{"formula": "CsI2", "sg": "C2/m, No. 12", "case": "-1% (100) biaxial strain", "xc": "GGA-PBEsol", "remark": "without LO-TO splitting", "highest zone-center phonon [cm⁻¹]": 160}
{"formula": "CdLa3O", "sg": "Pm-3m", "xc": "r²SCAN", "remark": "without LO-TO splitting", "highest zone-center phonon [cm⁻¹]": 337}
{"formula": "ZnC4H4Se4", "sg": "C2, No. 5", "xc": "MACE-MPA-0 (machine-learned potential)", "remark": "without LO-TO splitting", "highest zone-center phonon [cm⁻¹]": 2981}
{"formula": "o-HfO2", "sg": "Pca2_1, No. 29", "case": "uniaxial [010] strain of -1%", "xc": "r²SCAN", "remark": "without LO-TO splitting", "highest zone-center phonon [cm⁻¹]": 761, "observed": "unstrained HfO2 (P21/c): highest zone-centre phonon 773 cm⁻¹ (Raman scattering)"}
{"formula": "Al3ScN4", "sg": "Amm2, No. 38", "case": "+2% (010) biaxial strain", "xc": "r²SCAN", "remark": "without LO-TO splitting", "highest zone-center phonon [cm⁻¹]": 725}
{"formula": "TiZnO3", "sg": "Pnma, No. 62", "xc": "GGA-PBEsol", "remark": "without LO-TO splitting", "highest zone-center phonon [cm⁻¹]": 755}
{"formula": "Ga3V2Ti", "sg": "Cmmm, No. 65", "case": "uniaxial [010] strain of -2.4%", "xc": "GGA-PBEsol", "remark": "without LO-TO splitting", "highest zone-center phonon [cm⁻¹]": 312}
{"formula": "Mg4SSe3", "sg": "Pm-3m, No. 221", "case": "at 12 GPa", "xc": "GGA-PBEsol", "remark": "without LO-TO splitting", "highest zone-center phonon [cm⁻¹]": 327}
{"formula": "PtLaSbO6", "sg": "P312, No. 149", "case": "-1.6% (0001) biaxial strain", "xc": "GGA-PBEsol", "remark": "without LO-TO splitting", "highest zone-center phonon [cm⁻¹]": 669}
{"formula": "Sb4S3SeTe2", "sg": "R3m", "case": "+3.6% shear strain between [11-20] and [1-100]", "xc": "rVV10", "remark": "without LO-TO splitting", "highest zone-center phonon [cm⁻¹]": 239}
{"formula": "WTi2Si2", "sg": "P4/mbm, No. 127", "xc": "SevenNet-0 (machine-learned potential)", "remark": "without LO-TO splitting", "highest zone-center phonon [cm⁻¹]": 436}
{"formula": "GeF4", "sg": "I-43m", "case": "at 3 GPa", "xc": "MACE-MPA-0+D3(BJ) (machine-learned potential)", "remark": "without LO-TO splitting", "highest zone-center phonon [cm⁻¹]": 688}